monoclinic Zn3Mo2O9 (zinc molybdenum oxide) in No. 11
functional: PBEsol+U
computed largest eigenvalue gap in the neighborhood of the Fermi level: 3.535 eV
computed electronic gap between occupied and empty levels: 3.535 eV

Cd2Sn3ZnO6 in Cm, neutral Cd vacancy (4-fold site), 24-atom cell
functional: r²SCANh
computed largest eigenvalue gap in the neighborhood of the Fermi level: 0.984 eV
computed electronic gap between occupied and empty levels: 0.984 eV

chalcopyrite AgAlS2, Sc(Al), 6.25% Sc-doped
functional: rev-vdW-DF2
computed largest eigenvalue gap in the neighborhood of the Fermi level: 1.883 eV
computed electronic gap between occupied and empty levels: 1.883 eV
experiment: undoped AgAlS2 (I-42d): band gap 3.19 eV (single crystal, 300 K, thermoreflectance)

orthorhombic KCuHfS3 (potassium copper hafnium sulfide) in No. 63, Nb(Hf), on 1 of 6 sublattice sites
functional: EV93
computed largest eigenvalue gap in the neighborhood of the Fermi level: 0.317 eV
computed electronic gap between occupied and empty levels: 0.317 eV
experiment: undoped KCuHfS3 (Cmcm): band gap 1.7 eV (powder, diffuse reflectance)

cubic LiBC4N4 in No. 215, Si(B), on 1 of 4 sublattice sites
functional: HSE
computed largest eigenvalue gap in the neighborhood of the Fermi level: 6.421 eV
computed electronic gap between occupied and empty levels: 0.308 eV
total spin magnetic moment of the cell: 1 μB
maximum local spin moment: 0.074 μB

ordered HfS1.5Te0.5, V(Hf) (q = 0) (4-fold site) in a sheet, calculated in a cell of 36 atoms
functional: BEEF-vdW
computed largest eigenvalue gap in the neighborhood of the Fermi level: 0.487 eV
computed electronic gap between occupied and empty levels: 0.487 eV

RaGa2Br6 (radium gallium bromide), V(Ra) (q = 0) in a sheet, calculated in a cell of 36 atoms
functional: HISS
computed largest eigenvalue gap in the neighborhood of the Fermi level: 3.749 eV
computed electronic gap between occupied and empty levels: 0.048 eV
total spin magnetic moment of the cell: 2 μB
maximum local spin moment: 0.074 μB

trigonal CaZn7O8 (calcium zinc oxide) in No. 156, Hg(Zn) (site 3 of 3), 7.14% Hg-doped
functional: HSE
computed largest eigenvalue gap in the neighborhood of the Fermi level: 2.139 eV
computed electronic gap between occupied and empty levels: 2.139 eV

tetragonal ordered Sn0.1875Si0.3125Ge0.5 in No. 82
functional: r²SCAN+rVV10
computed largest eigenvalue gap in the neighborhood of the Fermi level: 0.599 eV
computed electronic gap between occupied and empty levels: 0.599 eV

trigonal ordered Cd0.125Zn0.875O in No. 156, V(Zn) (q = 0) (site 6 of 7), calculated in a cell of 64 atoms
functional: r²SCAN+D4
remark: doubtful: the moment doesn't fit the electron count, so bands are partly filled on this k-mesh
computed largest eigenvalue gap in the neighborhood of the Fermi level: 0.572 eV
computed electronic gap between occupied and empty levels: 0.000 eV

GeSb2Se2Te2 in Cm, Bi substituting for Te (next to 3 Ge and 3 Sb), 1 in 12
functional: HSE
computed largest eigenvalue gap in the neighborhood of the Fermi level: 0.207 eV
computed electronic gap between occupied and empty levels: 0.000 eV

tetragonal ordered Ge0.4Si0.6 in No. 80, Ga(Si) (next to 1 Ge and 3 Si), on 1 of 24 sublattice sites
functional: HSE
computed largest eigenvalue gap in the neighborhood of the Fermi level: 0.923 eV
computed electronic gap between occupied and empty levels: 0.000 eV